| compound | space group | case | method | remark | result | lab value |
|---|---|---|---|---|---|---|
| monoclinic ordered Sn₀.₄Si₀.₂Ge₀.₄ | Cm | P atom occupying a Ge lattice site (next to 1 Ge, 1 Si and 2 Sn), 6.25% P doping | DFT (r2SCAN) | - | unit cell dimension a 21.97 angstrom; length of lattice vector b 4.237 angstrom; lattice constant c 5.962 angstrom; average distance from the dopant site to its 4 nearest neighbors 2.509 angstrom; volumetric strain based on volume per atom -0.029 % | - |
| CaP | P-62m | Pb substituting for P (site 1 of 2), 1 in 18 | M08-HX | - | largest atomic spin magnetic moment 0.250 μ_B | - |
| Sr7H12Br2 | P-6 | - | hybrid DFT (HSE06) | - | computed widest band gap in the vicinity of the Fermi level 4.780 eV; computed highest occupied to lowest unoccupied eigenvalue gap 4.780 eV | - |
| orthorhombic PtSi | Pnma | - | PET-OMat-S (machine-learned potential) | - | formation enthalpy -0.67 eV per atom | formation enthalpy = -120 kJ/mol (298.15 K) |
| triclinic CoAl₃ | P1̄ | neutral missing Al atom (site 5 of 7), supercell of 32 atoms, under cobalt-rich conditions | DFT-PBEsol | - | formation energy E_f 0.86 eV | - |
| monoclinic Li₄ScIn₃Te₈ | C2/m | - | DFT-PBEsol | - | arithmetic mean of the Voigt and Reuss shear moduli 15.96 GPa; polycrystalline Young's modulus (Hill) 42.44 GPa; highest Γ-point phonon frequency of the simulation cell 279.1 1/cm; formation energy referenced to the Pnnm phases of LiScTe₂ and LiInTe₂ 8.147 meV per atom; νH 0.330; longitudinal acoustic velocity (polycrystalline average) 3.312 km s⁻¹ | - |
| rhombohedral IrPt₃Ni₃ | R3̄ | - | PET-OMat-S (machine-learned potential) | - | elastic stiffness coefficient c44 76.73 GPa; νH 0.331; longitudinal acoustic velocity (polycrystalline average) 4.476 km s⁻¹; aggregate shear-wave velocity VS 2.250 km s⁻¹; θD from the mean sound velocity 315.5 K | - |
| monoclinic Y₃Ru₂Ge₄ | C2/m | (010)-oriented surface, thickness t = 4.3 Å | DFT-PBEsol | - | work function 4.01 eV | - |
| monoclinic ZrS₃ | P2₁/m | free-standing 2D crystal, 2 monolayers | HSE06+D3 | - | avg. NN distance rNN 2.322 angstrom; thickness between the outermost atoms 15.02 angstrom; average spacing between neighboring layers 9.138 angstrom | - |
| orthorhombic Rb₂PdO₂ | Cmc2₁ | (010)-oriented surface, thickness t = 22.3 Å | hybrid DFT (HSE06) | - | IP 2.46 eV | - |
| β-CuCNS | P6₃mc | Pd atom occupying a Cu lattice site, site fraction 1/8 | r²SCAN+rVV10 | - | substitution energy 1.15 eV | - |
| PuGe3 | Pm-3m | (111) surface, 4.8 Å film | DFT (r2SCAN) | not the ground state; doubtful: it includes the strain energy of another functional's geometry | surface energy γ 0.84 J/m² | - |
| cubic MgO₂ | Pa3̄ | P atom occupying a Mg lattice site, site fraction 1/8 | DFT (r2SCAN) | - | net spin magnetisation per cell 3.001 μ_B; largest atomic spin magnetic moment 0.325 μ_B | - |
| orthorhombic CdHgOSe | Pca2₁ | (100)-oriented surface, thickness t = 10.0 Å | DFT-PBEsol | - | conduction band minimum below the vacuum level 5.04 eV | - |
| rhombohedral SiC | R3m | free-standing 2D crystal, 2 monolayers | HISS | - | computed bandgap 3.20 eV | bulk SiC (6H, P63mc): band gap = 3.0 eV (300 K, indirect) |
| K2H6CoP2O8 | C2/m | S substituting for O (2-fold site), 1 in 16 | PBEsol+DMFT | - | largest paramagnetic-state d-shell local moment at long times 2.890 μ_B; largest unscreened (instantaneous) d-shell local moment 2.909 μ_B | - |